MS-B86bl predicts that tetragonal Mo₄RhV₅ (space group No. 123) has an electronic density of states near the Fermi level (within about 0.2 eV) of 0.754 states/eV per atom.

Measurements on S3Zr (P21/m) find an optical gap of 2.0 eV (rounded literature value). DD-RSH-CAM predicts that monoclinic S₃Zr (space group No. 11) has a computed width of the largest electronic gap close to E_F of 2.333 eV and a computed E_gap (HOMO-LUMO) of 2.333 eV.

HSE12s predicts that a monoclinic FFeO₃Te(0 0 1) slab (space group No. 14) (6.2 Å film) (remark: not the ground state) has a largest local magnetic moment (spin contribution) of 4.111 Bohr magnetons.

r2SCAN gives the (100) surface of Rb2MnHgCl6 (space group Fm-3m) (10.8 Å film) (remark: not the ground state) an E_surf of 0.3 J m-2.

r²SCAN+D3(BJ) predicts that a neutral Va_Hf center (next to 2 S, 2 Se and 2 Te) in monoclinic Hf₄SSe₆Te (space group No. 8) (36-atom cell, from the pure elements) has an E_f of 6.6 eV.

r2SCAN gives a Se_Te center in rhombohedral AsSc₂Te (space group No. 166) (1 in 7) a unit-cell edge length a of 3.967 Å, a lattice parameter c of 19.89 Å, a mean dopant-site bond length (CN = 6) of 2.876 Å and a change in average atomic volume of -1.443 %.

r2SCAN gives a monoclinic Ag₂Cr₂MnS₆(0 1 0) slab (space group No. 12) (5.1 Å film) (remark: doubtful: the run may have ended in a false, metastable or unconverged electronic or spin state) a magnetic moment per atom of 0.6 μB per atom.

r2SCAN gives tetragonal HfMn₃Pt₁₂ (space group No. 123) a unit-cell edge length a of 3.940 Å and a lattice parameter c of 15.71 Å.